{"formula": "dimolybdenum trioxide", "sg": "No. 167", "case": "temperature: 300, grain: 20", "xc": "Boltzmann equation in PET-OMat, on a structure that the potential relaxed and DFT didn't", "mean lattice thermal conductivity at 300 K by the Boltzmann equation in a learned potential [W/(m K)]": 34.17, "lattice thermal conductivity in its best direction at 300 K by the Boltzmann equation in a learned potential [W/(m K)]": 34.25, "lattice thermal conductivity in its worst direction at 300 K by the Boltzmann equation in a learned potential [W/(m K)]": 34.13, "ratio of the best direction's lattice thermal conductivity to the worst's at 300 K by the Boltzmann equation in a learned potential": 1.00, "mean lattice thermal conductivity with one isotope of each element at 300 K by the Boltzmann equation in a learned potential [W/(m K)]": 36.12, "mean width of the phonons, as a share of their frequency, at 300 K by the Boltzmann equation in a learned potential [%]": 0.75}
{"formula": "ZnGa2ON2", "sg": "P3m1", "case": "temperature: 300, grain: 20", "xc": "Boltzmann equation in PET-MAD, on a structure that the potential relaxed and DFT didn't", "mean lattice thermal conductivity at 300 K by the Boltzmann equation in a learned potential [W/(m K)]": 65.60, "lattice thermal conductivity in its best direction at 300 K by the Boltzmann equation in a learned potential [W/(m K)]": 70.10, "lattice thermal conductivity in its worst direction at 300 K by the Boltzmann equation in a learned potential [W/(m K)]": 56.60, "ratio of the best direction's lattice thermal conductivity to the worst's at 300 K by the Boltzmann equation in a learned potential": 1.24, "mean lattice thermal conductivity with one isotope of each element at 300 K by the Boltzmann equation in a learned potential [W/(m K)]": 71.31, "mean width of the phonons, as a share of their frequency, at 300 K by the Boltzmann equation in a learned potential [%]": 0.62}
{"formula": "LiMgAlF6", "sg": "No. 149", "case": "temperature: 300", "xc": "Boltzmann equation in PET-MAD, on a structure that the potential relaxed and DFT didn't", "mean lattice thermal conductivity at 300 K by the Boltzmann equation in a learned potential [W/(m K)]": 7.33, "lattice thermal conductivity in its best direction at 300 K by the Boltzmann equation in a learned potential [W/(m K)]": 9.23, "lattice thermal conductivity in its worst direction at 300 K by the Boltzmann equation in a learned potential [W/(m K)]": 6.38, "ratio of the best direction's lattice thermal conductivity to the worst's at 300 K by the Boltzmann equation in a learned potential": 1.45, "mean lattice thermal conductivity with one isotope of each element at 300 K by the Boltzmann equation in a learned potential [W/(m K)]": 7.36, "mean width of the phonons, as a share of their frequency, at 300 K by the Boltzmann equation in a learned potential [%]": 2.30}
{"formula": "beryllium monosulfide", "sg": "No. 216", "case": "temperature: 300, grain: 20", "xc": "Boltzmann equation in PET-MAD, on a structure that the potential relaxed and DFT didn't", "mean lattice thermal conductivity at 300 K by the Boltzmann equation in a learned potential [W/(m K)]": 163.35, "lattice thermal conductivity in its best direction at 300 K by the Boltzmann equation in a learned potential [W/(m K)]": 163.35, "lattice thermal conductivity in its worst direction at 300 K by the Boltzmann equation in a learned potential [W/(m K)]": 163.35, "ratio of the best direction's lattice thermal conductivity to the worst's at 300 K by the Boltzmann equation in a learned potential": 1.00, "mean lattice thermal conductivity with one isotope of each element at 300 K by the Boltzmann equation in a learned potential [W/(m K)]": 177.46, "mean width of the phonons, as a share of their frequency, at 300 K by the Boltzmann equation in a learned potential [%]": 0.32}
{"formula": "Ba3Al6Ge2O16", "sg": "No. 1", "case": "temperature: 300", "xc": "Boltzmann equation in PET-MAD, on a structure that the potential relaxed and DFT didn't", "mean lattice thermal conductivity at 300 K by the Boltzmann equation in a learned potential [W/(m K)]": 1.54, "lattice thermal conductivity in its best direction at 300 K by the Boltzmann equation in a learned potential [W/(m K)]": 2.02, "lattice thermal conductivity in its worst direction at 300 K by the Boltzmann equation in a learned potential [W/(m K)]": 1.23, "ratio of the best direction's lattice thermal conductivity to the worst's at 300 K by the Boltzmann equation in a learned potential": 1.64, "mean lattice thermal conductivity with one isotope of each element at 300 K by the Boltzmann equation in a learned potential [W/(m K)]": 1.54, "mean width of the phonons, as a share of their frequency, at 300 K by the Boltzmann equation in a learned potential [%]": 3.42}
{"formula": "CuPd3O4", "sg": "No. 58", "case": "temperature: 300", "xc": "Boltzmann equation in PET-MAD, on a structure that the potential relaxed and DFT didn't", "mean lattice thermal conductivity at 300 K by the Boltzmann equation in a learned potential [W/(m K)]": 35.03, "lattice thermal conductivity in its best direction at 300 K by the Boltzmann equation in a learned potential [W/(m K)]": 38.69, "lattice thermal conductivity in its worst direction at 300 K by the Boltzmann equation in a learned potential [W/(m K)]": 32.10, "ratio of the best direction's lattice thermal conductivity to the worst's at 300 K by the Boltzmann equation in a learned potential": 1.21, "mean lattice thermal conductivity with one isotope of each element at 300 K by the Boltzmann equation in a learned potential [W/(m K)]": 37.19, "mean width of the phonons, as a share of their frequency, at 300 K by the Boltzmann equation in a learned potential [%]": 0.70}
{"formula": "BeGeP2", "sg": "No. 122", "case": "temperature: 300", "xc": "Boltzmann equation in PET-MAD, on a structure that the potential relaxed and DFT didn't", "mean lattice thermal conductivity at 300 K by the Boltzmann equation in a learned potential [W/(m K)]": 61.95, "lattice thermal conductivity in its best direction at 300 K by the Boltzmann equation in a learned potential [W/(m K)]": 62.46, "lattice thermal conductivity in its worst direction at 300 K by the Boltzmann equation in a learned potential [W/(m K)]": 60.93, "ratio of the best direction's lattice thermal conductivity to the worst's at 300 K by the Boltzmann equation in a learned potential": 1.03, "mean lattice thermal conductivity with one isotope of each element at 300 K by the Boltzmann equation in a learned potential [W/(m K)]": 72.85, "mean width of the phonons, as a share of their frequency, at 300 K by the Boltzmann equation in a learned potential [%]": 0.24}
{"formula": "TiTa3O6", "sg": "No. 148", "case": "temperature: 300, grain: 50", "xc": "Boltzmann equation in PET-MAD, on a structure that the potential relaxed and DFT didn't", "mean lattice thermal conductivity at 300 K by the Boltzmann equation in a learned potential [W/(m K)]": 5.77, "lattice thermal conductivity in its best direction at 300 K by the Boltzmann equation in a learned potential [W/(m K)]": 6.80, "lattice thermal conductivity in its worst direction at 300 K by the Boltzmann equation in a learned potential [W/(m K)]": 5.26, "ratio of the best direction's lattice thermal conductivity to the worst's at 300 K by the Boltzmann equation in a learned potential": 1.29, "mean lattice thermal conductivity with one isotope of each element at 300 K by the Boltzmann equation in a learned potential [W/(m K)]": 5.77, "mean width of the phonons, as a share of their frequency, at 300 K by the Boltzmann equation in a learned potential [%]": 1.71}
{"formula": "YIrO3", "sg": "No. 63", "case": "temperature: 300", "xc": "Boltzmann equation in PET-MAD, on a structure that the potential relaxed and DFT didn't", "mean lattice thermal conductivity at 300 K by the Boltzmann equation in a learned potential [W/(m K)]": 20.76, "lattice thermal conductivity in its best direction at 300 K by the Boltzmann equation in a learned potential [W/(m K)]": 27.66, "lattice thermal conductivity in its worst direction at 300 K by the Boltzmann equation in a learned potential [W/(m K)]": 14.28, "ratio of the best direction's lattice thermal conductivity to the worst's at 300 K by the Boltzmann equation in a learned potential": 1.94, "mean lattice thermal conductivity with one isotope of each element at 300 K by the Boltzmann equation in a learned potential [W/(m K)]": 20.86, "mean width of the phonons, as a share of their frequency, at 300 K by the Boltzmann equation in a learned potential [%]": 1.02}
{"formula": "KTa2Co2BiSb2", "sg": "No. 156", "case": "temperature: 300", "xc": "Boltzmann equation in PET-MAD, on a structure that the potential relaxed and DFT didn't", "mean lattice thermal conductivity at 300 K by the Boltzmann equation in a learned potential [W/(m K)]": 4.05, "lattice thermal conductivity in its best direction at 300 K by the Boltzmann equation in a learned potential [W/(m K)]": 5.48, "lattice thermal conductivity in its worst direction at 300 K by the Boltzmann equation in a learned potential [W/(m K)]": 1.18, "ratio of the best direction's lattice thermal conductivity to the worst's at 300 K by the Boltzmann equation in a learned potential": 4.64, "mean lattice thermal conductivity with one isotope of each element at 300 K by the Boltzmann equation in a learned potential [W/(m K)]": 4.09, "mean width of the phonons, as a share of their frequency, at 300 K by the Boltzmann equation in a learned potential [%]": 0.90}
{"formula": "YPtSbO6", "sg": "P312", "case": "temperature: 300", "xc": "Boltzmann equation in PET-MAD, on a structure that the potential relaxed and DFT didn't", "mean lattice thermal conductivity at 300 K by the Boltzmann equation in a learned potential [W/(m K)]": 12.46, "lattice thermal conductivity in its best direction at 300 K by the Boltzmann equation in a learned potential [W/(m K)]": 14.31, "lattice thermal conductivity in its worst direction at 300 K by the Boltzmann equation in a learned potential [W/(m K)]": 8.78, "ratio of the best direction's lattice thermal conductivity to the worst's at 300 K by the Boltzmann equation in a learned potential": 1.63, "mean lattice thermal conductivity with one isotope of each element at 300 K by the Boltzmann equation in a learned potential [W/(m K)]": 12.51, "mean width of the phonons, as a share of their frequency, at 300 K by the Boltzmann equation in a learned potential [%]": 0.71}
{"formula": "CuPdO2", "sg": "No. 47", "case": "temperature: 300", "xc": "Boltzmann equation in PET-MAD, on a structure that the potential relaxed and DFT didn't", "mean lattice thermal conductivity at 300 K by the Boltzmann equation in a learned potential [W/(m K)]": 42.00, "lattice thermal conductivity in its best direction at 300 K by the Boltzmann equation in a learned potential [W/(m K)]": 58.96, "lattice thermal conductivity in its worst direction at 300 K by the Boltzmann equation in a learned potential [W/(m K)]": 32.06, "ratio of the best direction's lattice thermal conductivity to the worst's at 300 K by the Boltzmann equation in a learned potential": 1.84, "mean lattice thermal conductivity with one isotope of each element at 300 K by the Boltzmann equation in a learned potential [W/(m K)]": 44.63, "mean width of the phonons, as a share of their frequency, at 300 K by the Boltzmann equation in a learned potential [%]": 0.90}
{"formula": "Y4O5S2", "sg": "No. 38", "case": "temperature: 300", "xc": "Boltzmann equation in PET-MAD, on a structure that the potential relaxed and DFT didn't", "mean lattice thermal conductivity at 300 K by the Boltzmann equation in a learned potential [W/(m K)]": 6.54, "lattice thermal conductivity in its best direction at 300 K by the Boltzmann equation in a learned potential [W/(m K)]": 8.73, "lattice thermal conductivity in its worst direction at 300 K by the Boltzmann equation in a learned potential [W/(m K)]": 3.68, "ratio of the best direction's lattice thermal conductivity to the worst's at 300 K by the Boltzmann equation in a learned potential": 2.37, "mean lattice thermal conductivity with one isotope of each element at 300 K by the Boltzmann equation in a learned potential [W/(m K)]": 6.56, "mean width of the phonons, as a share of their frequency, at 300 K by the Boltzmann equation in a learned potential [%]": 1.61}
{"formula": "Zn2Pt3O8", "sg": "No. 166", "case": "temperature: 300", "xc": "Boltzmann equation in PET-MAD, on a structure that the potential relaxed and DFT didn't", "mean lattice thermal conductivity at 300 K by the Boltzmann equation in a learned potential [W/(m K)]": 23.10, "lattice thermal conductivity in its best direction at 300 K by the Boltzmann equation in a learned potential [W/(m K)]": 31.23, "lattice thermal conductivity in its worst direction at 300 K by the Boltzmann equation in a learned potential [W/(m K)]": 6.85, "ratio of the best direction's lattice thermal conductivity to the worst's at 300 K by the Boltzmann equation in a learned potential": 4.56, "mean lattice thermal conductivity with one isotope of each element at 300 K by the Boltzmann equation in a learned potential [W/(m K)]": 23.56, "mean width of the phonons, as a share of their frequency, at 300 K by the Boltzmann equation in a learned potential [%]": 1.49}
{"formula": "K2BaBeI4Br2", "sg": "No. 36", "case": "temperature: 300", "xc": "Boltzmann equation in PET-MAD, on a structure that the potential relaxed and DFT didn't", "mean lattice thermal conductivity at 300 K by the Boltzmann equation in a learned potential [W/(m K)]": 0.35, "lattice thermal conductivity in its best direction at 300 K by the Boltzmann equation in a learned potential [W/(m K)]": 0.44, "lattice thermal conductivity in its worst direction at 300 K by the Boltzmann equation in a learned potential [W/(m K)]": 0.28, "ratio of the best direction's lattice thermal conductivity to the worst's at 300 K by the Boltzmann equation in a learned potential": 1.55, "mean lattice thermal conductivity with one isotope of each element at 300 K by the Boltzmann equation in a learned potential [W/(m K)]": 0.35, "mean width of the phonons, as a share of their frequency, at 300 K by the Boltzmann equation in a learned potential [%]": 5.36}
{"formula": "Cd3ZnS4", "sg": "P-43m", "case": "temperature: 300", "xc": "Boltzmann equation in PET-MAD, on a structure that the potential relaxed and DFT didn't", "mean lattice thermal conductivity at 300 K by the Boltzmann equation in a learned potential [W/(m K)]": 10.04, "lattice thermal conductivity in its best direction at 300 K by the Boltzmann equation in a learned potential [W/(m K)]": 10.04, "lattice thermal conductivity in its worst direction at 300 K by the Boltzmann equation in a learned potential [W/(m K)]": 10.04, "ratio of the best direction's lattice thermal conductivity to the worst's at 300 K by the Boltzmann equation in a learned potential": 1.00, "mean lattice thermal conductivity with one isotope of each element at 300 K by the Boltzmann equation in a learned potential [W/(m K)]": 10.50, "mean width of the phonons, as a share of their frequency, at 300 K by the Boltzmann equation in a learned potential [%]": 0.89}
{"formula": "Be2BPN4", "sg": "No. 25", "case": "temperature: 300", "xc": "Boltzmann equation in PET-MAD, on a structure that the potential relaxed and DFT didn't", "mean lattice thermal conductivity at 300 K by the Boltzmann equation in a learned potential [W/(m K)]": 209.77, "lattice thermal conductivity in its best direction at 300 K by the Boltzmann equation in a learned potential [W/(m K)]": 307.61, "lattice thermal conductivity in its worst direction at 300 K by the Boltzmann equation in a learned potential [W/(m K)]": 152.48, "ratio of the best direction's lattice thermal conductivity to the worst's at 300 K by the Boltzmann equation in a learned potential": 2.02, "mean lattice thermal conductivity with one isotope of each element at 300 K by the Boltzmann equation in a learned potential [W/(m K)]": 221.46, "mean width of the phonons, as a share of their frequency, at 300 K by the Boltzmann equation in a learned potential [%]": 0.16}
{"formula": "Ta9Ir8AuZnGe8", "sg": "P31m", "case": "temperature: 300", "xc": "Boltzmann equation in PET-MAD, on a structure that the potential relaxed and DFT didn't", "mean lattice thermal conductivity at 300 K by the Boltzmann equation in a learned potential [W/(m K)]": 14.14, "lattice thermal conductivity in its best direction at 300 K by the Boltzmann equation in a learned potential [W/(m K)]": 14.41, "lattice thermal conductivity in its worst direction at 300 K by the Boltzmann equation in a learned potential [W/(m K)]": 14.01, "ratio of the best direction's lattice thermal conductivity to the worst's at 300 K by the Boltzmann equation in a learned potential": 1.03, "mean lattice thermal conductivity with one isotope of each element at 300 K by the Boltzmann equation in a learned potential [W/(m K)]": 14.30, "mean width of the phonons, as a share of their frequency, at 300 K by the Boltzmann equation in a learned potential [%]": 0.29}
{"formula": "PbInSeI", "sg": "No. 160", "case": "temperature: 300", "xc": "Boltzmann equation in PET-MAD, on a structure that the potential relaxed and DFT didn't", "mean lattice thermal conductivity at 300 K by the Boltzmann equation in a learned potential [W/(m K)]": 0.71, "lattice thermal conductivity in its best direction at 300 K by the Boltzmann equation in a learned potential [W/(m K)]": 0.76, "lattice thermal conductivity in its worst direction at 300 K by the Boltzmann equation in a learned potential [W/(m K)]": 0.61, "ratio of the best direction's lattice thermal conductivity to the worst's at 300 K by the Boltzmann equation in a learned potential": 1.24, "mean lattice thermal conductivity with one isotope of each element at 300 K by the Boltzmann equation in a learned potential [W/(m K)]": 0.71, "mean width of the phonons, as a share of their frequency, at 300 K by the Boltzmann equation in a learned potential [%]": 7.80}
{"formula": "AgNdTe2", "sg": "No. 156", "case": "temperature: 300", "xc": "Boltzmann equation in PET-OMat, on a structure that the potential relaxed and DFT didn't", "mean lattice thermal conductivity at 300 K by the Boltzmann equation in a learned potential [W/(m K)]": 0.94, "lattice thermal conductivity in its best direction at 300 K by the Boltzmann equation in a learned potential [W/(m K)]": 1.08, "lattice thermal conductivity in its worst direction at 300 K by the Boltzmann equation in a learned potential [W/(m K)]": 0.67, "ratio of the best direction's lattice thermal conductivity to the worst's at 300 K by the Boltzmann equation in a learned potential": 1.62, "mean lattice thermal conductivity with one isotope of each element at 300 K by the Boltzmann equation in a learned potential [W/(m K)]": 0.94, "mean width of the phonons, as a share of their frequency, at 300 K by the Boltzmann equation in a learned potential [%]": 5.62}
{"formula": "TiGeO4", "sg": "I41md", "case": "temperature: 300", "xc": "Boltzmann equation in PET-MAD, on a structure that the potential relaxed and DFT didn't", "mean lattice thermal conductivity at 300 K by the Boltzmann equation in a learned potential [W/(m K)]": 8.92, "lattice thermal conductivity in its best direction at 300 K by the Boltzmann equation in a learned potential [W/(m K)]": 10.64, "lattice thermal conductivity in its worst direction at 300 K by the Boltzmann equation in a learned potential [W/(m K)]": 8.06, "ratio of the best direction's lattice thermal conductivity to the worst's at 300 K by the Boltzmann equation in a learned potential": 1.32, "mean lattice thermal conductivity with one isotope of each element at 300 K by the Boltzmann equation in a learned potential [W/(m K)]": 8.99, "mean width of the phonons, as a share of their frequency, at 300 K by the Boltzmann equation in a learned potential [%]": 3.31}
{"formula": "Sc3GaO6", "sg": "Ia-3", "case": "temperature: 300", "xc": "Boltzmann equation in PET-MAD, on a structure that the potential relaxed and DFT didn't", "mean lattice thermal conductivity at 300 K by the Boltzmann equation in a learned potential [W/(m K)]": 6.14, "lattice thermal conductivity in its best direction at 300 K by the Boltzmann equation in a learned potential [W/(m K)]": 6.14, "lattice thermal conductivity in its worst direction at 300 K by the Boltzmann equation in a learned potential [W/(m K)]": 6.14, "ratio of the best direction's lattice thermal conductivity to the worst's at 300 K by the Boltzmann equation in a learned potential": 1.00, "mean lattice thermal conductivity with one isotope of each element at 300 K by the Boltzmann equation in a learned potential [W/(m K)]": 6.15, "mean width of the phonons, as a share of their frequency, at 300 K by the Boltzmann equation in a learned potential [%]": 2.20}
{"formula": "calcium titanium trioxide", "sg": "No. 148", "case": "temperature: 300", "xc": "Boltzmann equation in PET-MAD, on a structure that the potential relaxed and DFT didn't", "mean lattice thermal conductivity at 300 K by the Boltzmann equation in a learned potential [W/(m K)]": 7.83, "lattice thermal conductivity in its best direction at 300 K by the Boltzmann equation in a learned potential [W/(m K)]": 8.24, "lattice thermal conductivity in its worst direction at 300 K by the Boltzmann equation in a learned potential [W/(m K)]": 7.00, "ratio of the best direction's lattice thermal conductivity to the worst's at 300 K by the Boltzmann equation in a learned potential": 1.18, "mean lattice thermal conductivity with one isotope of each element at 300 K by the Boltzmann equation in a learned potential [W/(m K)]": 7.86, "mean width of the phonons, as a share of their frequency, at 300 K by the Boltzmann equation in a learned potential [%]": 2.84, "experimental value": "CaTiO3 (Pnma): thermal conductivity = 0.0473 W/(cm K), or 4.73 W/(m K) (317.8 K)"}
{"formula": "indium monoarsenide", "sg": "No. 205", "case": "temperature: 300, grain: 50", "xc": "Boltzmann equation in PET-MAD, on a structure that the potential relaxed and DFT didn't", "mean lattice thermal conductivity at 300 K by the Boltzmann equation in a learned potential [W/(m K)]": 10.98, "lattice thermal conductivity in its best direction at 300 K by the Boltzmann equation in a learned potential [W/(m K)]": 10.98, "lattice thermal conductivity in its worst direction at 300 K by the Boltzmann equation in a learned potential [W/(m K)]": 10.98, "ratio of the best direction's lattice thermal conductivity to the worst's at 300 K by the Boltzmann equation in a learned potential": 1.00, "mean lattice thermal conductivity with one isotope of each element at 300 K by the Boltzmann equation in a learned potential [W/(m K)]": 10.99, "mean width of the phonons, as a share of their frequency, at 300 K by the Boltzmann equation in a learned potential [%]": 1.29, "experimental value": "InAs (zincblende, F-43m): thermal conductivity = 26 W/(m K)"}
{"formula": "Be3PoTe2", "sg": "No. 44", "case": "temperature: 300", "xc": "Boltzmann equation in PET-MAD, on a structure that the potential relaxed and DFT didn't", "mean lattice thermal conductivity at 300 K by the Boltzmann equation in a learned potential [W/(m K)]": 34.55, "lattice thermal conductivity in its best direction at 300 K by the Boltzmann equation in a learned potential [W/(m K)]": 40.90, "lattice thermal conductivity in its worst direction at 300 K by the Boltzmann equation in a learned potential [W/(m K)]": 30.93, "ratio of the best direction's lattice thermal conductivity to the worst's at 300 K by the Boltzmann equation in a learned potential": 1.32, "mean lattice thermal conductivity with one isotope of each element at 300 K by the Boltzmann equation in a learned potential [W/(m K)]": 42.24, "mean width of the phonons, as a share of their frequency, at 300 K by the Boltzmann equation in a learned potential [%]": 0.40}
{"formula": "AgCuO2", "sg": "No. 53", "case": "temperature: 300", "xc": "Boltzmann equation in PET-OMat, on a structure that the potential relaxed and DFT didn't", "mean lattice thermal conductivity at 300 K by the Boltzmann equation in a learned potential [W/(m K)]": 8.54, "lattice thermal conductivity in its best direction at 300 K by the Boltzmann equation in a learned potential [W/(m K)]": 8.96, "lattice thermal conductivity in its worst direction at 300 K by the Boltzmann equation in a learned potential [W/(m K)]": 8.13, "ratio of the best direction's lattice thermal conductivity to the worst's at 300 K by the Boltzmann equation in a learned potential": 1.10, "mean lattice thermal conductivity with one isotope of each element at 300 K by the Boltzmann equation in a learned potential [W/(m K)]": 8.60, "mean width of the phonons, as a share of their frequency, at 300 K by the Boltzmann equation in a learned potential [%]": 2.21}
{"formula": "silicon(IV) oxide", "sg": "No. 154", "case": "temperature: 300", "xc": "Boltzmann equation in PET-MAD, on a structure that the potential relaxed and DFT didn't", "mean lattice thermal conductivity at 300 K by the Boltzmann equation in a learned potential [W/(m K)]": 6.80, "lattice thermal conductivity in its best direction at 300 K by the Boltzmann equation in a learned potential [W/(m K)]": 10.36, "lattice thermal conductivity in its worst direction at 300 K by the Boltzmann equation in a learned potential [W/(m K)]": 5.02, "ratio of the best direction's lattice thermal conductivity to the worst's at 300 K by the Boltzmann equation in a learned potential": 2.07, "mean lattice thermal conductivity with one isotope of each element at 300 K by the Boltzmann equation in a learned potential [W/(m K)]": 6.82, "mean width of the phonons, as a share of their frequency, at 300 K by the Boltzmann equation in a learned potential [%]": 1.97, "experimental value": "SiO2 (amorphous, fused silica): thermal conductivity = 1.4 W/(m K) (bulk)"}
{"formula": "iron(III) tellurate", "sg": "No. 136", "case": "temperature: 300", "xc": "Boltzmann equation in PET-OMat, on a structure that the potential relaxed and DFT didn't", "mean lattice thermal conductivity at 300 K by the Boltzmann equation in a learned potential [W/(m K)]": 16.41, "lattice thermal conductivity in its best direction at 300 K by the Boltzmann equation in a learned potential [W/(m K)]": 20.23, "lattice thermal conductivity in its worst direction at 300 K by the Boltzmann equation in a learned potential [W/(m K)]": 14.50, "ratio of the best direction's lattice thermal conductivity to the worst's at 300 K by the Boltzmann equation in a learned potential": 1.40, "mean lattice thermal conductivity with one isotope of each element at 300 K by the Boltzmann equation in a learned potential [W/(m K)]": 16.62, "mean width of the phonons, as a share of their frequency, at 300 K by the Boltzmann equation in a learned potential [%]": 1.28}
{"formula": "Mg3Sb2", "sg": "P2/m", "case": "temperature: 300", "xc": "Boltzmann equation in PET-MAD, on a structure that the potential relaxed and DFT didn't", "mean lattice thermal conductivity at 300 K by the Boltzmann equation in a learned potential [W/(m K)]": 0.58, "lattice thermal conductivity in its best direction at 300 K by the Boltzmann equation in a learned potential [W/(m K)]": 0.83, "lattice thermal conductivity in its worst direction at 300 K by the Boltzmann equation in a learned potential [W/(m K)]": 0.39, "ratio of the best direction's lattice thermal conductivity to the worst's at 300 K by the Boltzmann equation in a learned potential": 2.12, "mean lattice thermal conductivity with one isotope of each element at 300 K by the Boltzmann equation in a learned potential [W/(m K)]": 0.59, "mean width of the phonons, as a share of their frequency, at 300 K by the Boltzmann equation in a learned potential [%]": 7.66, "experimental value": "Mg3Sb2 (P-3m1): thermal conductivity = 2.08 W/(m K) (295 K)"}
{"formula": "GaGeP", "sg": "No. 160", "case": "temperature: 300", "xc": "Boltzmann equation in PET-MAD, on a structure that the potential relaxed and DFT didn't", "mean lattice thermal conductivity at 300 K by the Boltzmann equation in a learned potential [W/(m K)]": 42.80, "lattice thermal conductivity in its best direction at 300 K by the Boltzmann equation in a learned potential [W/(m K)]": 46.25, "lattice thermal conductivity in its worst direction at 300 K by the Boltzmann equation in a learned potential [W/(m K)]": 35.90, "ratio of the best direction's lattice thermal conductivity to the worst's at 300 K by the Boltzmann equation in a learned potential": 1.29, "mean lattice thermal conductivity with one isotope of each element at 300 K by the Boltzmann equation in a learned potential [W/(m K)]": 46.59, "mean width of the phonons, as a share of their frequency, at 300 K by the Boltzmann equation in a learned potential [%]": 0.60}
{"formula": "ZnGa2ZrN4", "sg": "P3m1", "case": "temperature: 300", "xc": "Boltzmann equation in PET-MAD, on a structure that the potential relaxed and DFT didn't", "mean lattice thermal conductivity at 300 K by the Boltzmann equation in a learned potential [W/(m K)]": 20.70, "lattice thermal conductivity in its best direction at 300 K by the Boltzmann equation in a learned potential [W/(m K)]": 24.73, "lattice thermal conductivity in its worst direction at 300 K by the Boltzmann equation in a learned potential [W/(m K)]": 12.65, "ratio of the best direction's lattice thermal conductivity to the worst's at 300 K by the Boltzmann equation in a learned potential": 1.95, "mean lattice thermal conductivity with one isotope of each element at 300 K by the Boltzmann equation in a learned potential [W/(m K)]": 22.13, "mean width of the phonons, as a share of their frequency, at 300 K by the Boltzmann equation in a learned potential [%]": 1.38}
{"formula": "CdInSbTe", "sg": "No. 160", "case": "temperature: 300", "xc": "Boltzmann equation in PET-MAD, on a structure that the potential relaxed and DFT didn't", "mean lattice thermal conductivity at 300 K by the Boltzmann equation in a learned potential [W/(m K)]": 5.98, "lattice thermal conductivity in its best direction at 300 K by the Boltzmann equation in a learned potential [W/(m K)]": 6.08, "lattice thermal conductivity in its worst direction at 300 K by the Boltzmann equation in a learned potential [W/(m K)]": 5.78, "ratio of the best direction's lattice thermal conductivity to the worst's at 300 K by the Boltzmann equation in a learned potential": 1.05, "mean lattice thermal conductivity with one isotope of each element at 300 K by the Boltzmann equation in a learned potential [W/(m K)]": 6.04, "mean width of the phonons, as a share of their frequency, at 300 K by the Boltzmann equation in a learned potential [%]": 1.57}